HSE06 gives trigonal WVSi2C4 in #156 a volume of 11 Å³/atom.
r2SCAN+rVV10 predicts that monoclinic SrPb2O2I2 in #12 has a volume of 28 Å³/atom.
LDA gives trigonal ordered InP0.5As0.25Sb0.25 in #156 (remark: without LO-TO splitting) a highest zone-center phonon of 319 cm-1.
N12 predicts that monoclinic VSn2I6 in #12 has a magnetic moment of 0.3 μB/atom.
LAK gives tetragonal CrPb2 in #139 (remark: not the ground state) a density of states within about 0.2 eV of the Fermi level of 0.538 states/eV per atom, a mean Fermi velocity of 7.439 10⁵ m/s, a spin polarisation near the Fermi level of 21.38 % and a largest spin moment on one atom of 4.017 μB.
r2SCAN+SOC predicts that Pt6SiGe3 in C2/m (+1.6% uniaxial strain along [100]) has a density of states within about 0.2 eV of the Fermi level of 0.368 states/eV per atom, an energy relative to the unstrained cell of 1.745 meV/atom and a uniaxial stress, positive in tension of 2.159 GPa.
AFQMC predicts that monoclinic Na2H2ClF3 in #6 has a cohesive energy of 3.452 eV/atom.
r²SCAN gives trigonal HfZr2GeC4 in #156 a formation energy of -0.2 eV/atom.
WC gives TaNiGa in P-6m2 a density of states within about 0.2 eV of the Fermi level of 0.763 states/eV per atom and a mean Fermi velocity of 2.851 10⁵ m/s.
PBEsol predicts that tetragonal BaZn3Ga in #107 has a lowest optical phonon at the zone centre (negative if imaginary) of 59.31 cm⁻¹.
HSE06 predicts that LaRu2Si2N in I4/mmm has an elastic constant C33 of 280.9 GPa, an elastic constant C44 of 67.59 GPa, a Poisson's ratio (Hill average) of 0.331, a longitudinal speed of sound in a polycrystal of 6.298 km/s, a transverse speed of sound in a polycrystal of 3.164 km/s and an elastic Debye temperature of 420.7 K.
PBEsol gives cubic Pt3Cd in #221 a density of states within about 0.2 eV of the Fermi level of 0.975 states/eV per atom.
LDA predicts that TiW2O8 in C2/m (on the lattice of ZrW2O8) has a calculated band gap of 2.2 eV.
r2SCAN+D3(BJ) predicts that tetragonal ordered Mg0.4Zn0.6Te in #119 has a calculated smallest direct gap of 2.125 eV.
PBEsol predicts that wolframite-type ScTaO4 in #13 (+2% uniaxial strain along [100], other dimensions held) (remark: without LO-TO splitting) has a highest zone-center phonon of 796 cm-1.
r2SCAN+D3(BJ) predicts that rhombohedral ScFBrI in #160 has a formation energy of -2.6 eV/atom.
GW (G0W0@LDA) predicts that tetragonal Na2SrSnS4 in #121 has a calculated band gap of 3.4 eV. In the lab, Na2SrSnS4 (R3c) shows a band gap of 3.12 eV (powder, optical absorption edge).
HSEsol predicts that tetragonal TmLa2O4I in #123 has a volume of 19 Å³/atom.
SevenNet-0 (machine-learned potential) gives orthorhombic K2MgBrClI2 in #71 a bulk modulus of 19 GPa.
LDA gives orthorhombic TiPtAu2 in #63 (remark: doubtful: it includes the strain energy of another functional's geometry) a formation energy of -0.5 eV/atom.
PBEsol predicts that tetragonal Sr2CaAu in #99 has a formation energy of -0.4 eV/atom.
r²SCAN predicts that tetragonal AsNO in #81 has a volume of 15 Å³/atom.
r²SCAN gives rhombohedral NaLi2Ac3Sb3H3 in #146 a mean electronic relative permittivity of 9.918 and a long-wavelength refractive index (mean over directions) of 3.149.
PBEsol gives Mn4SSeTe2 in R3m a calculated band gap of 0.0 eV.